{"formula": "Pt6Ni5P", "sg": "Immm", "case": "(001) facet, 5.7 Å film", "xc": "DFT-r2SCAN", "calculated band gap E_g [eV]": 0.00}
{"formula": "BiInSe3", "sg": "Pnma", "case": "(100) facet, 14.7 Å film", "xc": "DFT-HSE06", "calculated band gap E_g [eV]": 1.63, "expt.": "BiInSe3 (alloy, R-3m): band gap = 0.85 eV (film, optical)"}
{"formula": "Ti4Co", "sg": "I4/m", "case": "(100) facet, 14.0 Å film", "xc": "HISS", "calculated band gap E_g [eV]": 0.00}
{"formula": "Y4SiGeS2", "sg": "I-4m2", "xc": "HSE03", "calculated band gap E_g [eV]": 0.00}
{"formula": "M-YTaO4", "sg": "C2/c", "xc": "DFT-HSE06", "calculated band gap E_g [eV]": 5.67, "expt.": "band gap = 5.0 eV (transmittance)"}
{"formula": "InGaPSb", "sg": "Cm", "xc": "DFT-HSE06", "calculated band gap E_g [eV]": 0.37}
{"formula": "Ba2CuZn", "sg": "P63/mmc", "case": "(10-11) surface, 11.2 Å film", "xc": "DFT-HSE06", "calculated band gap E_g [eV]": 0.00}
{"formula": "Hf3Ir2RhAl3", "sg": "P-62m", "xc": "DFT-PBEsol", "calculated band gap E_g [eV]": 0.00}
{"formula": "CoAl5", "sg": "P-3m1", "case": "(11-20) facet, 8.4 Å film", "xc": "DFT-HSE06", "calculated band gap E_g [eV]": 0.00}
{"formula": "MgZr3Rh4", "sg": "R-3m", "case": "(11-20) facet, 4.6 Å film", "xc": "DFT-r2SCAN", "calculated band gap E_g [eV]": 0.00}
{"formula": "TiO2-II", "sg": "Pbcn", "case": "(110) surface, 3.5 Å film", "xc": "DFT-PBEsol", "calculated band gap E_g [eV]": 3.21, "expt.": "TiO2 (Pbcn): band gap = 3.18 eV (powder, nanostructure, valence-loss EELS and UV-VIS diffuse reflectance)"}
{"formula": "W2AlGaSe8", "sg": "Cm", "xc": "DFT-HSE06", "calculated band gap E_g [eV]": 0.00}
{"formula": "RhAs", "sg": "Pnma", "case": "(100) facet, 5.6 Å film", "xc": "WC", "calculated band gap E_g [eV]": 0.00, "expt.": "bulk RhAs (B31, Pnma): band gap = 0 eV (a metal, no gap)"}
{"formula": "pyroxene CaZnGe2O6", "case": "(001) facet, 10.5 Å film", "xc": "EV93", "calculated band gap E_g [eV]": 2.86}
{"formula": "Hf3GaN", "sg": "Cmcm", "case": "(110) facet, 6.4 Å film", "xc": "DFT-PBEsol", "calculated band gap E_g [eV]": 0.00}
{"formula": "PdPt7Zn3", "sg": "Cm", "xc": "DFT-r2SCAN", "calculated band gap E_g [eV]": 0.00}